| formula | space group | experiment | functional | E_form [eV per atom] |
|---|---|---|---|---|
| rhombohedral Ga1 Sb1 Te1 | #166 | - | HSE06+D3 | -0.22 |
| BiNOF6 | R3 | - | r2SCAN+rVV10 | -1.56 |
| monoclinic MoO2 | P21/c | formation enthalpy -587.9 kJ/mol (298 K, Kubaschewski thermochemical tables) | DFT-r2SCAN | -1.91 |
| In7As5S3 | Cm | - | r2SCAN+rVV10 | -0.45 |
| half-Heusler YPdBi | - | - | DFT-r2SCAN | -1.05 |
| orthorhombic Ba3 K1 O2 | #59 | - | DFT-r2SCAN | -1.78 |
| triclinic Cl1 F7 H16 N8 Zn8 | #1 | - | DFT-r2SCAN | -0.98 |
| cubic Au1 La1 Sn1 | #216 | - | DFT-r2SCAN | -0.95 |